Computed values

- Sr₂BN₂F in No. 62: r2SCAN+rVV10 volume per atom 16.2 Å^3/atom; vs measured: volume 16.40 Å³/atom (diffraction)
- Ti3AlO in Cmcm: DFT-r2SCAN volume per atom 13.7 Å^3/atom
- ilmenite NaSbO₃: DFT-r2SCAN volume per atom 13.0 Å^3/atom; vs measured: volume 12.92 Å³/atom (diffraction)
- Bi₄Cu₃La₃ in No. 220: DFT-r2SCAN volume per atom 25.6 Å^3/atom
- Bi3VO7 in P-1: DFT-r2SCAN volume per atom 15.6 Å^3/atom
- CoNb₂B₂ in No. 71: DFT-r2SCAN volume per atom 11.1 Å^3/atom
- Ni2GaO4 in Imma: DFT-HSE06 volume per atom 9.8 Å^3/atom
- Ca3PI3 in I4132: DFT-r2SCAN volume per atom 33.9 Å^3/atom; vs measured: volume 33.35 Å³/atom (diffraction)
- Ru₂CsAs₂ in No. 139: DFT-r2SCAN volume per atom 24.4 Å^3/atom
- CaLaMgTaO6 in Pc: DFT-r2SCAN volume per atom 12.3 Å^3/atom
- MnNb₂B₂ in No. 127: DFT-r2SCAN volume per atom 11.5 Å^3/atom
- WTl₂Cl₆ in No. 139: DFT-r2SCAN volume per atom 27.1 Å^3/atom
- GeAs in No. 160: DFT-r2SCAN volume per atom 25.3 Å^3/atom
- PdNi in No. 166: DFT-r2SCAN volume per atom 13.1 Å^3/atom
- Al₅Mn in No. 189: DFT-r2SCAN volume per atom 14.9 Å^3/atom
- CuMnVO4 in Cmcm: r2SCAN+U volume per atom 11.6 Å^3/atom; vs measured: volume 11.67 Å³/atom (293 K, diffraction)
- Gd3YO6 in R-3: DFT-HSE06 volume per atom 15.6 Å^3/atom
- Nb2MnFe3 in P63/mmc: DFT-r2SCAN volume per atom 13.8 Å^3/atom
- BaAg2MnV2O8 in P-3: r2SCAN+U volume per atom 13.9 Å^3/atom; vs measured: volume 13.95 Å³/atom (diffraction)
- ZnMg₂O₃ in No. 71: DFT-r2SCAN volume per atom 9.4 Å^3/atom
- Ni₂PrCaO₆ in No. 11: DFT-r2SCAN volume per atom 10.6 Å^3/atom
- Ga₅Ni₃Hf₂ in No. 36: DFT-r2SCAN volume per atom 14.7 Å^3/atom
- Ga₃Ca₄Ge in No. 25: DFT-r2SCAN volume per atom 25.9 Å^3/atom
- IrSc₂O₆ in No. 150: DFT-r2SCAN volume per atom 11.7 Å^3/atom
- PdFe₁₅ in No. 221: DFT-r2SCAN volume per atom 12.0 Å^3/atom
- TaTiAlO₆ in No. 7: DFT-r2SCAN volume per atom 10.3 Å^3/atom
- La₃SiSb in No. 62: r2SCAN+rVV10 volume per atom 32.4 Å^3/atom
- Ba₅OS₄ in No. 79: DFT-r2SCAN volume per atom 31.0 Å^3/atom
- Ba₃Sb₂O₈ in No. 166: DFT-r2SCAN volume per atom 17.6 Å^3/atom
- C₆H₇O₂N₃ in No. 19: r2SCAN+D4 volume per atom 8.7 Å^3/atom; vs measured: volume 9.30 Å³/atom (293 K, diffraction)
- GaZn₂CuTe₄ in No. 121: r2SCAN+rVV10 volume per atom 27.5 Å^3/atom
- Mn₂BiSrO₆ in No. 107: DFT-r2SCAN volume per atom 11.6 Å^3/atom